crystal	symmetry	functional	remark	mean atomic volume [A^3/atom]	experiment
LaScO3 (lanthanum scandium oxide)	R-3	MACE-MPA-0 (machine-learned potential)	-	14.6	LaScO3 (Pnma): volume 13.31 Å³/atom (diffraction)
SrScP (strontium scandium phosphide)	P4/nmm	PET-OMAD-S (machine-learned potential)	-	27.2	-
CuAgBiO3 (copper silver bismuth oxide)	Pc	GGA-PBEsol	-	14.0	-
HfZrS (hafnium zirconium sulfide)	Imm2	r2SCAN meta-GGA	-	19.8	-
CsRbPbCd2Se4	Cm	PET-OMAD-S+D3(BJ) (machine-learned potential)	-	29.2	-
Ta-Ir-Rh compound Ta6IrRh	Pm-3	PET-OMat-S (machine-learned potential)	-	17.2	-
Ti2NbGe6 (titanium niobium germanide)	C222	PET-OMAD-S (machine-learned potential)	-	15.6	-
KV2Br6 (potassium vanadium bromide)	P-31m	SevenNet-0 (machine-learned potential)	-	32.6	-
Rb3NbS2Te2	Fmm2	r2SCAN meta-GGA	-	39.1	-
Ga2Al6N4SbAs3	Cm	PET-OMat-S (machine-learned potential)	-	17.4	-
RuCuAl2	Fm-3m	r2SCAN meta-GGA	-	13.1	-
AgVF6 (silver vanadium fluoride)	C2/m	GGA-PBEsol	-	15.9	-
NaCaCoH6 (sodium calcium cobalt hydride)	F-43m	r2SCAN meta-GGA	-	9.3	-
NbRuN	P4/nmm	r2SCAN meta-GGA	-	12.0	-
α-Zr2N2S	-	r2SCAN meta-GGA	-	14.6	volume 14.43 Å³/atom (diffraction)
In2AlN3	P-3m1	GGA-PBEsol	-	11.1	-
CdZnHg2STe3	Amm2	MACE-MPA-0 (machine-learned potential)	-	32.4	-
V5Cu	P2/m	GGA-PBEsol	doubtful: it relaxed to a cell whose proportions differ from the given one's by over 8%	12.7	-
W2RuSe4 (tungsten ruthenium selenide)	P-1	GGA-PBEsol	-	20.8	-
FrCdI3 (francium cadmium iodide)	C2/m	PET-MAD-S 1.6 (machine-learned potential)	-	48.2	-
IrGe (iridium germanide)	Pnma	DFT-LDA	-	15.4	volume 15.37 Å³/atom (diffraction)
La2NiZnO6 (lanthanum nickel zinc oxide)	R-3	GGA-PBEsol	-	11.4	-
Hf3ZrV4C6N2	Pm	GGA-PBEsol	-	10.3	-
IrNiPd4	Amm2	PET-OMat-S (machine-learned potential)	-	14.5	-